DFT results

Compound, Symmetry, Method, Remark, Magnetic moment [μ_B/atom], measured
Ni3Cu4, I4/mmm, DFT-r2SCAN, the magnetic order is undecided, 0.19, -
hollandite TiO2, I4/m, r2SCAN+U, -, 0.00, -
HoAlO3, Pnma, r2SCANh, 4f moments left out, 0.00, -
BaCa5O6, C2/m, DFT-r2SCAN, -, 0.00, -
La3Ga3Al, Imm2, r2SCAN+rVV10, -, 0.00, -
Sc2Ni2Sn, P4/mbm, DFT-r2SCAN, -, 0.00, -
Mg2Ni3O8, C2/m, r2SCAN+U, -, 0.00, -
sodium ferrite (NaFeO2), P6_3/mmc, r2SCAN+U, -, 0.00, "NaFeO2 (R-3m): saturation moment per atom 1.25 μB (in a saturating field, pulsed-field magnetization to 25 T)"
RaGe4O9, P321, DFT-HSE06, -, 0.00, -
Ti8Nb, P6/mmm, DFT-PBEsol, -, 0.00, -
SrGa5, P6/mmm, DFT-r2SCAN, -, 0.00, -
Mn3Co20B6, Fm-3m, DFT-r2SCAN, -, 1.31, "Mn3Co20B6 (alloy, Fm-3m): saturation moment per atom 0.6931 μB (6 K, SQUID magnetometry)"
SZO (SrZrO3), Cmcm, DFT-HSE06, -, 0.00, -
MgZnAl2, Cmcm, DFT-r2SCAN, -, 0.00, -
SrAg2SiS4, I222, DFT-r2SCAN, -, 0.00, -
Pd2GaTe, Pmmn, DFT-r2SCAN, -, 0.00, -
Pt3Se4, R-3m, optB86b-vdW, -, 0.00, -
ZnBeTe2, I-42d, HSE06+D3, -, 0.00, -
PdAl2, Fm-3m, DFT-r2SCAN, -, 0.00, -
Cu3TaTe3S, R3m, r2SCAN+rVV10, -, 0.00, -
L12 FePt3, Pm-3m, DFT-r2SCAN, -, 0.00, "FePt3 (disordered, Fm-3m): saturation moment per atom 1 μB (disordered by plastic deformation, 24.9 at.% Fe)"
Zr2PdSb3, P-4m2, DFT-r2SCAN, -, 0.00, -
Ti3Bi2, P4/nmm, DFT-r2SCAN, -, 0.00, -
Ca5Sn3H, I4/mcm, DFT-r2SCAN, the magnetic order is undecided, 0.07, -
ZrTe4, P21/m, DFT-r2SCAN, -, 0.00, -
Sc3VO6, Ia-3, r2SCAN+U, -, 0.00, -
baddeleyite-type niobium oxynitride, P2_1/c, DFT-HSE06, -, 0.00, -
Hf2TiN, Cmmm, DFT-r2SCAN, -, 0.00, -
Ga4SnO8, C2/m, DFT-r2SCAN, -, 0.00, -
CdGaSbS, Pca21, r2SCANh, -, 0.00, -
InGaAl2O6, C2/c, DFT-HSE06, -, 0.00, -
Zr4CuAl, I422, DFT-r2SCAN, -, 0.00, -